Calculated properties

optPBE-vdW run on Ti10CuSb5 [C2] finished: density of states within about 0.4 eV of the Fermi energy = 0.982 states/eV per atom
vdW-DF-cx run on NbAgRb2S4, slab model of the (010) surface, about 14 Å thick finished: ionisation energy = 4.61 eV
PBEsol+DMFT run on WMo2VS8 [P3m1], neutral W-on-Mo antisite (site 1 of 2), 36-atom cell finished: largest lasting magnetic moment of any d shell in the paramagnetic regime = 0.534 μ_B, largest instantaneous d-electron local moment = 1.829 μ_B
HSE12 run on ScOI, Br substituting for I (2-fold site) in a sheet, 12.5% Br finished: calculated max. energy gap near EF = 3.457 eV, calculated gap between the highest occupied and lowest unoccupied levels = 3.457 eV
TPSS run on RhSbSe [P213], Ge incorporated on the Sb sublattice, 1 in 16 (remark: doubtful: it includes the strain energy of another functional's geometry) finished: substitution energy E_sub = 0.81 eV
HISS run on LaAu2AgAl2 [P-3m1] finished: density of states within about 0.2 eV of the Fermi energy = 0.395 states/eV per atom
DFT (PBEsol) run on CuNiLi2O4 [P2/m], Ag incorporated on the Ni sublattice, 1 in 4 finished: density of states within about 0.4 eV of the Fermi energy = 0.243 states/eV per atom
r²SCAN+D3(BJ)-ATM run on VY3O6 [R-3], Cl incorporated on the O sublattice (site 2 of 2), 1 in 24 (remark: doubtful: it includes the strain energy of another functional's geometry) finished: substitution energy E_sub = 2.79 eV
MACE-MPA-0 (machine-learned potential) run on stannite SnHgCu2Se4 finished: volume = 25.5 Å^3/atom; vs observed: volume = 24.25 Å³/atom (diffraction)
SCAN run on AlV3Nb2 [R-3m] finished: density of states within about 0.4 eV of the Fermi energy = 1.056 states/eV per atom
DFT (PBEsol) run on InZnRh4Sc2 [C2/m] finished: volume = 15.3 Å^3/atom
r²SCAN+SOC run on AlPdPtMg [F-43m] (remark: doubtful: it includes the strain energy of another functional's geometry) finished: E_form = -0.91 eV per atom
HSE06 hybrid DFT run on hexagonal BaTiO3 [P63/mmc], P substituting for O (site 1 of 2), 1 in 18 (remark: doubtful) finished: total spin moment ms of the cell = 0.500 μ_B, largest local magnetic moment (spin contribution) = 0.256 μ_B
HSE06 hybrid DFT run on CaRbSb, slab model of the (100) surface, about 11 Å thick, with Sr for the outermost Ca finished: ionisation energy = 3.17 eV
r2SCAN meta-GGA run on Zr5C2N3 [I4/mmm], (110) surface, 4.6 Å film finished: surface energy γ = 1.69 J m-2
r2SCAN meta-GGA run on Ni2RhTe6 [P-31m], (10-10) surface, 5.8 Å film finished: workfunction = 5.21 eV
r²SCAN+rVV10 run on two-layer pseudowollastonite (CaSiO3) [C2/c], Nb substituting for Si (site 1 of 2), 1 in 6 finished: total spin moment ms of the cell = 1 μ_B
vdW-DF2 run on Pd2Ge [I4/mmm], Bi substituting for Ge, 1 in 8 (remark: doubtful: it includes the strain energy of another functional's geometry) finished: substitution energy E_sub = 0.98 eV
MACE-MPA-0 (machine-learned potential) run on Al2Tl4Mg2Ca [C2/m] finished: E_form = 0.00 eV per atom
r2SCAN meta-GGA run on NiBa2Te4O10Cl2 [P-1], As incorporated on the O sublattice (site 5 of 5), 1 in 20 (remark: doubtful) finished: substitution energy E_sub = 4.58 eV
r2SCAN meta-GGA run on ordered Sn0.25Ge0.5Si0.25O2 [P2/m] finished: a-axis lattice constant = 4.414 angstrom, cell length b = 2.909 angstrom, lattice parameter c = 8.950 angstrom
DFT (PBEsol) run on AlZnCu4 [C2/m] finished: bulk modulus B0 = 146 GPa
r2SCAN meta-GGA run on PtTi2ScN [I4/mcm], (100) surface, 11.4 Å film finished: mean NN distance = 2.185 angstrom, film thickness measured between the outermost atomic centers = 10.30 angstrom, separation of the closest pair of atoms = 1.961 angstrom
PET-MAD-S 1.6 (machine-learned potential) run on ScIrSn [P-62m] (remark: without LO-TO splitting) finished: maximum zone-center phonon frequency (no LO-TO splitting) = 249 cm^-1